Computed values

[BEEF-vdW] palladium ditelluride (space group P-3m1): average volume per atom = 26.1 Å^3/atom; vs expt.: volume = 23.90 Å³/atom (113 K, diffraction)
[SOGGA] Rh (space group R-3m): average volume per atom = 13.4 Å^3/atom; vs expt.: Rh (Fm-3m): volume = 13.75 Å³/atom (diffraction)
[DFT-PBEsol] Fe6SnGe (space group P4/mmm): average volume per atom = 12.3 Å^3/atom
[DFT-HSE06] Al3AsGaSb3 (space group Pmm2), +1.5% biaxial strain in the (100) plane: average volume per atom = 28.2 Å^3/atom
[HISS] BaGa2In2Mg4Sr (space group Amm2): average volume per atom = 27.1 Å^3/atom
[r2SCAN+SOC] AuBaGeSr (space group R3m): average volume per atom = 38.2 Å^3/atom
[DFT-HSE06] AsNbSi (space group P4/nmm): average volume per atom = 15.9 Å^3/atom; vs expt.: volume = 16.04 Å³/atom (diffraction)
[rev-vdW-DF2] indium monosulfide (space group F-43m): average volume per atom = 30.7 Å^3/atom; vs expt.: InS (Pnnm): volume = 23.29 Å³/atom (diffraction)
[DFT-r2SCAN] GeNiSr (space group P4/nmm): average volume per atom = 21.9 Å^3/atom; vs expt.: GeNiSr (Pnma): volume = 22.71 Å³/atom (293 K, diffraction)
[DFT-r2SCAN] MgNiSc (space group P-62m): average volume per atom = 17.5 Å^3/atom
[DFT-r2SCAN] CeFeGe3 (space group I4mm): average volume per atom = 18.0 Å^3/atom
[PET-MAD-S 1.6 (machine-learned potential)] Ca3N2 (space group P-3m1): average volume per atom = 17.3 Å^3/atom
[TM] Al6As5Sb (space group P-4m2): average volume per atom = 23.6 Å^3/atom
[TM] CGaNSi (space group P3m1): average volume per atom = 10.7 Å^3/atom
[rev-vdW-DF2] sulfur (space group C222_1): average volume per atom = 24.0 Å^3/atom; vs expt.: S (Fddd): volume = 25.32 Å³/atom (diffraction)
[PET-OMat-S (machine-learned potential)] Al2GaP2Sb (space group Imm2): average volume per atom = 23.7 Å^3/atom
[DFT (LDA)] magnesium sulfate (space group Pmn2_1): average volume per atom = 10.3 Å^3/atom; vs expt.: MgSO4 (Pnma): volume = 11.35 Å³/atom (diffraction)
[DFT (LDA)] Ge3SnTe4 (space group P3m1): average volume per atom = 29.6 Å^3/atom
[DFT-PBEsol] HgMg3S4 (space group Cmmm): average volume per atom = 18.3 Å^3/atom
[DFT-r2SCAN] AgScSe2 (space group R3m), -1.5% uniaxial strain along [0001]: average volume per atom = 23.7 Å^3/atom
[DFT-PBEsol] Li2NaSb (space group Amm2): average volume per atom = 29.9 Å^3/atom
[DFT-r2SCAN] BaBrClH (space group Pm), -1% biaxial strain in the (001) plane: average volume per atom = 26.9 Å^3/atom
[GFN1-xTB (tight binding)] In4N3P (space group P3m1): average volume per atom = 19.6 Å^3/atom
[MACE-MPA-0 (machine-learned potential)] CoIrNb2 (space group P4/mmm): average volume per atom = 15.1 Å^3/atom